First-principles data

Te (P3₁21) by PW91 → computed largest energy gap near the Fermi level 0.291 eV, computed HOMO-LUMO gap 0.291 eV; vs experiment: band gap 0.33 eV
AlGaInSb₃ (P1), neutral V(In) (site 2 of 2), 24-atom supercell, elemental reference states by PET-OMAD-S (machine-learned potential) → ΔEf 2.17 eV
WHfO₄(010) surface (Cmmm), 13.9 Å thick by GGA-PBEsol → surface formation energy 0.95 J m⁻²
CdZnO2 (Pmn21), (010) surface, 18.3 Å film by HSE03 → computed energy gap 0.64 eV
SnMg₂SiN₄ (I4̄), neutral Si(Sn), 32-atom supercell, elemental reference states by PET-OMat-S (machine-learned potential) → ΔEf -2.78 eV
InAlO3 (R3m), N substituting for O (site 1 of 3), 4.76% N by PBE+D3(BJ) → net μ_spin per cell 1 Bohr magnetons, max. atomic spin moment ms 0.328 Bohr magnetons
CoCuAl2 (Pmn21) by EAM (force field) (remark: doubtful: it relaxed to a cell whose proportions differ from the given one's by over 8%) → Hill-averaged shear modulus GH 23.79 GPa, VRH Young's modulus 63.87 GPa
Sb2Se2Te, sheet by HSE → ionization potential (IP) 5.88 eV